1. cubic Ba2 O6 Sn1 Zr1 (Fm-3m): DFT (PBEsol) cell volume per atom 14.3 A^3/atom
2. rhombohedral Mo1 Nb1 Se6 V2 (R3): DFT (PBE) (remark: doubtful) total magnetic moment per atom 0.21 μ_B/atom
3. tetragonal Fe1 La1 Si1 (P4/nmm): DFT (PBEsol) lattice parameter a 4.046 Å, unit cell dimension c 7.024 Å, crystal density 6.437 g/cm^3, average nearest-neighbor distance ⟨dNN⟩ 2.530 Å, shortest La–X distance (X in the first shell) 2.985 Å, maximum first-shell La–neighbour separation r_max 3.296 Å; vs measured: a = 4.11, c = 7.16 Å (tetragonal layered 111-type, powder X-ray diffraction)
4. Hf2Zr2TiS10 (R-3m): SevenNet-l3i5 (machine-learned potential) B0 103 GPa
5. wurtzite CdO, +1% (11-20) biaxial strain: DFT (PBE) total energy per atom referenced to zero strain 0.896 meV/atom, direction-averaged in-plane stress σip (positive for tension) 0.866 GPa
6. WSe3 (P6/mmm): PBE+D3(BJ) cell volume per atom 32.0 A^3/atom
7. cubic Ge1 Hf1 (F-43m): GW (G0W0@PBE) calculated Eg (direct) 0.427 eV
8. Ni4TiSnO8 (F-43m): DFT (PBEsol) (remark: not the ground state) cell volume per atom 10.5 A^3/atom
9. FeOF (Pmn21), -2.4% biaxial strain in the (001) plane: DFT (PBEsol) largest atomic spin magnetic moment 3.508 μB, direction-averaged in-plane stress σip (positive for tension) -3.944 GPa; vs measured: unstrained FeOF (P42/mnm): ordered moment 4.8 μB (for Fe, 4.2 K)
10. SnSi2CGe2 (P3m1), -1% biaxial strain in the (0001) plane: r²SCAN+SOC cell volume per atom 19.1 A^3/atom
11. awaruite (Ni3Fe): DFT (PBEsol) B0 223 GPa
12. cubic CsPbBr3 (Pm-3m), at 2 GPa: GW (G0W0@LDA) calculated VBM–CBM gap 2.36 eV
13. ordered W0.5Mo0.5O3, nanosheet, uniaxially strained in-plane by +1%, normal to a shortest lattice vector: HSE06@PBE (remark: doubtful) E_vac − E_VBM 9.96 eV
14. Sb2 Te3, nanosheet: DFT (PBE) calculated Eg (direct) 0.799 eV
15. NaCl-type GaP, under 1.5 GPa: revTPSS (remark: doubtful: it includes the strain energy of another functional's geometry) enthalpy relative to the P63/mmc phase -195.1 meV/atom
16. orthorhombic La3 Nb1 O7 (Cmcm), -4.5% uniaxial strain parallel to [100]: MACE-MPA-0 (machine-learned potential) cell volume per atom 15.1 A^3/atom; vs measured: unstrained La3 Nb1 O7 (Cmcm): volume 15.01 Å³/atom (diffraction)